Calculated properties

r2SCAN run on AlGe2Te3Zr3 (space group Pmmn, No. 59), (010) surface finished: adsorption energy of whole H2 in r2SCAN = -0.31 eV
r2SCAN+U run on CrO4Ta (space group I41md, No. 109) finished: theoretical least direct gap = 2.66 eV; vs lab value: CrO4Ta (alloy, P42/mnm): band gap 2.82 eV (UV-vis diffuse reflectance)
r2SCAN run on FeMnZr (space group Imma, No. 74), (010) surface finished: surface energy = 2.08 J/m²
r2SCAN+rVV10 run on Cd9Se2Te7 (space group P-4m2, No. 115), interstitial Ag (Ag_i) (remark: may include the filling of a band) finished: binding energy of one added Ag atom = 0.00 eV
r2SCAN+U run on Ni3GeV4O16 (space group P-1) (remark: the magnetic order is undecided) finished: magnetic moment = 0.17 μB per atom
r2SCAN+rVV10 run on LiMg2AlTe4 (space group Pmn21) finished: bulk modulus = 34 GPa
HSE06 run on F20H7N4NaSc8 (space group Pm, No. 6) finished: theoretical band gap = 4.56 eV
r2SCAN run on AlCo2Ta (space group P4/mmm, No. 123), (101) surface finished: surface energy = 2.74 J/m²